In the lab, CaO (Fm-3m) shows a longitudinal speed of sound of 7.933 km/s (rock salt, 273 K, Hill average of single-crystal constants, ultrasonic pulse), a transverse speed of sound of 4.928 km/s (rock salt, 298 K, Hill average of single-crystal constants, pulse ultrasonics) and a Debye temperature of 674.9 K (rock salt, single crystal, 298 K, from elastic constants, Hill average from single-crystal constants). Calculations on rock-salt CaO with SCAN yield a longitudinal velocity of sound of 8.22 km/s, a transverse acoustic velocity of 4.94 km/s and a Debye temp. of 680 K.

As measured, Ba3Bi2TeO9 (P-3c1) has a volume of 16.41 Å³/atom (diffraction). Calculations on Ba3Bi2TeO9 [P-3c1, no. 165] with HSE06 yield a volume of 16 Å3/atom.